Within HSE06+BSE, rhombohedral Ga₃O₈ScZn₂ in R3̄m, #166 is found to have a refractive index at 589 nm including excitonic effects of 2.010.

beta-Ge₃N₄ (at 5 GPa) was studied in HSE06, where its atomic volume equals 12.0 A^3/atom.

Within MACE-MPA-0 (machine-learned potential), orthorhombic ordered Ge₀.₂₅Si₀.₇₅ in Pmmn, #59 (+3% biaxial strain in the (001) plane) is found to have an atomic volume of 21.7 A^3/atom.

trigonal Cu₃Ga₂O₆Sc in P3̄m1, #164 was studied in evGW0@r2SCAN, where its calculated VBM–CBM gap equals 2.55 eV.

chalcopyrite MgSnAs2 in I-42d (on the lattice of CdSnAs2) was studied in HSE06, where its calculated VBM–CBM gap equals 1.15 eV.

cubic BMg₂OSc₆ in Fm3̄m, #225 was studied in MS0 (remark: doubtful: the average over energy may be far from the value at the Fermi level itself, and can even change the other way), where its density of states within about 0.2 eV of the Fermi energy equals 0.926 states/eV per atom.

Within PBEsol, orthorhombic LaNaSSe₂Sr in Cmcm, #63 is found to have a hole eff. mass (directional harmonic avg.) of 0.849 m0, an isotropic shear modulus μ (Hill approximation) of 17.00 GPa, an aggregate Young's modulus Y (VRH) of 44.92 GPa, an isotropic Poisson ratio (VRH) of 0.321 and a speed of sound (longitudinal, polycrystalline) of 3.747 km/s.

Within AM05, monoclinic ordered Mg₀.₅Zn₀.₅S₀.₅Se₀.₂₅Te₀.₂₅ in Pm, #6 (remark: doubtful: it includes the strain energy of another functional's geometry) is found to have a Zn₄S₂SeTe–Mg₄S₂SeTe mixing energy (Pm endmembers as reference) of -2.864 meV atom⁻¹.

In experiments on unstrained CaSiO3 (wollastonite, P-1), the static permittivity is 6.6 (ceramic, at 1 MHz). cubic CaSiO3 perovskite in Pm-3m (+1% uniaxial strain along [001]) was studied in PBEsol, where its static dielectric constant equals 21.7.

Within PBEsol, trigonal AlGa₃In₂Sb₆ in P3m1, #156 is found to have an atomic volume of 30.7 A^3/atom.

Within PBEsol, Cu2SiS3 in Imm2 is found to have a bulk modulus B of 94 GPa.

In the lab, Rb2S (Fm-3m) shows a volume of 37.31 Å³/atom (diffraction). Within WC, antifluorite Rb₂S is found to have an atomic volume of 37.8 A^3/atom.

Within r2SCAN, rhombohedral AgMg₂Zn₃ in R3̄m, #166 is found to have an atomic volume of 16.7 A^3/atom.

monoclinic GeN₂OPb in Cm, #8 was studied in HSE06, where its calculated VBM–CBM gap equals 1.94 eV.

orthorhombic Ge₆PdPtSr₂ in Amm2, #38 was studied in r2SCAN, where its bulk modulus B equals 84 GPa.

Within PBEsol, Zn2Hg2Se2STe in Pm is found to have an isotropic shear modulus μ (Hill approximation) of 18.93 GPa, an aggregate Young's modulus Y (VRH) of 50.94 GPa, a highest Γ-point phonon frequency of the simulation cell of 253.6 cm^-1, a Hg₄Se₂STe–Zn₄Se₂STe mixing energy (Pm endmembers as reference) of 8.605 meV atom⁻¹, an isotropic Poisson ratio (VRH) of 0.346 and a speed of sound (longitudinal, polycrystalline) of 3.431 km/s.

rhombohedral Ba₂CuPt in R3m, #160 was studied in PBEsol (remark: without LO-TO splitting), where its highest phonon wavenumber at q = 0 (without LO–TO splitting) equals 167 cm^-1.

rhombohedral SnTe in R3̄m, #166 (+1.5% biaxial strain in the (0001) plane, other dimensions held) was studied in optB88-vdW (remark: doubtful: differences from other cells or methods may come from unequal k-meshes, smearings or other settings; without LO-TO splitting), where its highest phonon wavenumber at q = 0 (without LO–TO splitting) equals 156 cm^-1.

rhombohedral ordered BiSe₀.₅S₀.₅ in R3m, #160 was studied in r2SCAN, where its lowest optical-branch frequency at the BZ center (negative for an imaginary mode) equals -48.42 cm^-1.

Within r2SCAN, orthorhombic AgK₃O₂Rb₂Te in Pmm2, #25 (+3% biaxial strain in the (100) plane) is found to have a static dielectric constant of 8.1.

Within HSE06, cubic AgGeZn in F4̄3m, #216 is found to have an atomic volume of 19.2 A^3/atom.

Within GLLB-SC, RuPSe in P21/c (at 6 GPa) is found to have a calculated E_g^dir of 1.075 eV.

Experimentally, TiO2 (tetragonal (β)) has a formation enthalpy of -938 kJ/mol (298 K). TiO2 in Ibam was studied in PBEsol, where its formation energy equals -3.01 eV per atom.

trigonal HfLaNbO₆ in P3̄1c, #163 (+0.5% biaxial strain in the (0001) plane) was studied in r2SCAN+D3(BJ)-ATM (remark: without LO-TO splitting), where its highest phonon wavenumber at q = 0 (without LO–TO splitting) equals 719 cm^-1.